Computed values

compound, space group, system, functional, volume [Å³/atom], expt.
Mg₂Cd₃S₄Se, Imm2, -, WC, 24.8, -
KAgO₂, C2/c, -, HSE06, 20.1, -
LiAgS, Pmn21, -, MS1, 17.6, -
zinc-blende BeSe, F4̄3m, +1% biaxial strain parallel to (001), GFN1-xTB (tight binding), 17.2, -
GaAl₃N₃P, Amm2, at p = 5 GPa, ωB97X, 12.4, -
millerite (NiS), R3m, -, LDA, 12.8, volume = 14.02 Å³/atom (diffraction)
SiSSe, Cmmm, at 4 GPa, rev-vdW-DF2, 21.2, -
AlSb, P4₂/mnm, -, PBEsol, 30.9, AlSb (F-43m): volume = 28.86 Å³/atom (diffraction)
Au₂Ag₂SnSb, R3m, -, PBEsol, 22.1, -
Ni₂Ge, P6₃/mmc, +1% biaxial strain parallel to (112̄0), PBEsol, 11.5, -
CsSbCl₆, R3̄, -, PBEsol, 30.2, -
Mg3Zn2SeTe4, R3m, -, HSE06, 30.5, -
Pb₂GeSSe₂, Imm2, -, r²SCAN, 26.7, -
Zr₃IrAu₂Zn₃, P6̄2m, -, LDA, 16.7, -
CsLiTeCl₆, P312, -, PBEsol, 32.5, -
Ba₄ZnCd₃Sn₄, Imm2, -, HSE06, 33.9, -